Simulation summary

With GGA-PBEsol, we obtain for Co5Hg (Cmmm) a mean atomic volume of 11.9 A^3/atom. With LDA, we obtain for BaMnSb (P4/nmm) (remark: not the ground state) a mean atomic volume of 26.9 A^3/atom. Calculations on B4As3P (P-43m) with r²SCAN yield a mean atomic volume of 13.2 A^3/atom. With PET-OMat-S (machine-learned potential), we obtain for NiO (nickelous oxide) (R-3m) (under uniaxial strain of +0.75% in the [1-100] direction) a mean atomic volume of 9.5 A^3/atom. Experimentally, unstrained NiO (Fm-3m) has a volume of 9.12 Å³/atom (diffraction). Calculations on Hf3SiO (Cmcm) with GGA-PBEsol yield a mean atomic volume of 15.5 A^3/atom. Calculations on C15 ScIr2 with r²SCAN yield a mean atomic volume of 16.7 A^3/atom. Experimentally, ScIr2 (Fd-3m) has a volume of 16.53 Å³/atom (diffraction). Calculations on PdGaF6 (C2/m) with rev-vdW-DF2 yield a mean atomic volume of 12.8 A^3/atom. With PET-OMat-S (machine-learned potential), we obtain for Nb3WPt4Si4 (Pm) a mean atomic volume of 15.2 A^3/atom.